Simulation summary

Crystal & Symmetry & Case & Method & Result & experiment \\
\hline
wolframite-type scandium tantalate & - & substitutional Mg on the Sc site (Mg$_{\mathrm{Sc}}$) & the study of a defect (r²SCAN, against HSE06's band edges, with one trapped carrier's self-interaction removed) & dopant's formation energy in mid-gap -0.27 eV & - \\
Ca2Au17 & R-3m & - & r²SCAN+rVV10 & energy of formation -0.2 eV/atom & - \\
CaMn2Ge2 & I4/mmm & - & r²SCAN & largest atomic moment 3.68 μB; magnetisation 0.00 T; size of the spin polarisation at Fermi level 0.00 %; lead of parallel spins over the best other order -186 meV per magnetic atom & ordered moment 2.7 μB (for Mn, 2 K, neutron diffraction) \\
MnPd$_{5}$ & P-62m & - & r²SCAN & elongation of the equilibrium shape 1; flatness of the equilibrium shape 1.01; share of the equilibrium shape on its main form of face 41 %; mean surface energy of the equilibrium shape 1.606 J/m²; formation energy of a 5 nm particle -0.042 eV per atom; sphericity of the equilibrium shape 0.95 & - \\
RhH$_{2}$ (rhodium dihydride) & Fm-3m & - & r²SCAN & net moment 0.0 μB/atom & - \\
Mn$_{7}$As$_{10}$O$_{18}$Cl$_{8}$ & P-1 & - & r²SCAN+U+rVV10 & energy of formation -1.5 eV/atom & - \\
YPt3Ge & P4mm & - & r²SCAN+rVV10 & bulk modulus 136 GPa & - \\
Lu2Se2S & R-3m & - & HSE06 & calculated least direct gap 2.84 eV; calculated band gap with spin-orbit coupling 2.18 eV & - \\